[DFT-LDA] bcc elemental rubidium: mean atomic volume = 78 A^3/atom [experiment: volume = 88.56 Å³/atom (90 K, diffraction)]
[revPBE+D3] GdB6 (Pm-3m): elastic stiffness constant C33 = 489 GPa, elastic stiffness constant C44 = 54.0 GPa, elastic stiffness constant C66 = 54.0 GPa [experiment: C44 = 42 GPa (single crystal, 200 K, ultrasonic)]
[r2SCAN+D3] diamond-cubic Ge (Fd-3m) (remark: without LO-TO splitting): ω_max(Γ) = 301 1/cm [experiment: highest zone-centre phonon = 300.7 cm⁻¹ (diamond, single crystal, 298 K, Raman scattering)]
[LAK] gadolinium ferroborate (R32, no. 155) (remark: in its own antiferromagnetic order): net magnetization = 0.0 μ_B/atom
[B3LYP] rutile magnesium difluoride (P42/mnm, no. 136) (remark: without LO-TO splitting): ω_max(Γ) = 506 1/cm [experiment: highest zone-centre phonon = 511.2 cm⁻¹ (rutile, single crystal, 300 K, Raman spectroscopy)]
[HSEsol] bismuth tungsten oxide (Pca21, no. 29): mean atomic volume = 13 A^3/atom [experiment: volume = 13.55 Å³/atom (diffraction)]
[r2SCAN meta-GGA] auric chloride (P21/c, no. 14): crystal cohesive energy = 2.25 eV/atom
[r2SCANh] α-TiPt: site-resolved spin magnetic moment of Ti = 0.41 μB